Cu2O [Pn-3m] (at 4 GPa) was studied in DFT-r2SCAN (remark: without LO-TO splitting), where its highest Γ-point phonon frequency equals 678 cm⁻¹. As measured, Cu2O (cuprite, Pn-3m) at ambient pressure has a highest zone-centre phonon of 605 cm⁻¹ (single crystal, infrared reflectance with Kramers-Kronig transformation).
ordered Sc0.6Al0.4N [R-3m, no. 166] (biaxial ε_∥ = +3%, (0001) plane) was studied in DFT-PBEsol (remark: without LO-TO splitting), where its highest Γ-point phonon frequency equals 692 cm⁻¹.
Within DFT-PBEsol, PbO [P213] (remark: without LO-TO splitting) is found to have a highest Γ-point phonon frequency of 388 cm⁻¹.
Within DFT-PBEsol, CsAg2RhF6 [R-3] (remark: without LO-TO splitting) is found to have a highest Γ-point phonon frequency of 499 cm⁻¹.